Formula & Space group & System & Theory & Remark & Calculated E$_g$ [eV] & experimental value \\
\hline
CSe$_2$ & Pbcn, no. 60 & at 3 GPa & DD-RSH-CAM & - & 2.5 & - \\
Zr2SSeTe2 & Pmm2, orthorhombic & - & HSE & - & 0.0 & - \\
β-TaNO & P21/c & +0.75% shear strain between [001] and [010] & r2SCAN+rVV10 & - & 2.3 & unstrained TaNO (P21/c): band gap = 2.5 eV (approximate value) \\
Br & Cmce & - & MGGAC & - & 2.2 & - \\
Tl4SSe & C2/m & -2.4% biaxial strain in the (010) plane, other dimensions held & DFT-LDA & - & 0.0 & - \\
Bi$_2$S$_3$ & P31c, no. 159 & +1.6% biaxial strain in the (0001) plane & HSE & - & 1.8 & unstrained Bi2S3 (orthorhombic, Pnma): band gap = 1.3 eV \\
Pb$_2$ZnS$_3$ & I4/mmm, no. 139 & - & HSE & - & 1.0 & - \\
CaAgTeF & P4/nmm & +0.5% uniaxial strain along [001] & TASK & - & 2.6 & - \\
Li$_2$MgSnSe$_4$ & I$\bar{4}$, no. 82 & - & AM05 & - & 1.9 & Li2MgSnSe4 (orthorhombic): band gap = 2.62 eV \\
Sb$_2$S$_2$Se & Immm, no. 71 & - & HSE & doubtful & 0.3 & Sb2S2Se (alloy, Pnma): band gap = 1.42 eV (film, optical transmission) \\
LaAu3Al2 & P6/mmm & - & HSE12s & - & 0.0 & - \\
Au$_6$CdPb & Pmm2, no. 25 & - & HSE & - & 0.0 & - \\